{"compound": "rhombohedral FLaO", "experimental value": "volume = 15.96 Å³/atom (diffraction)", "method": "WC", "mean atomic volume [Å³/atom]": 16}
{"compound": "InGa3As4", "space_group": "P-43m", "method": "r²SCAN", "unit-cell edge length a [Å]": 5.779, "D_calc [g cm⁻³]": 5.366, "mean distance to the closest neighbouring atom [Å]": 2.488, "mean bond length at the Ga site for 4-fold coordination [Å]": 2.472}
{"compound": "rhombohedral Sb2Se3", "system": "2D slab, 2-layer stack", "experimental value": "Sb2Se3 (orthorhombic, Pbnm setting, Pnma): ionisation energy = 5.13 eV ((100) face, XPS valence band edge and secondary electron cut-off)", "method": "HSE06", "ionization potential [eV]": 5.5}
{"compound": "(100) LaNbO8Si2 surface", "space_group": "I-4m2, no. 119", "system": "thickness t = 3.4 Å", "method": "HSE06@PBE", "computed band-gap energy [eV]": 3.5}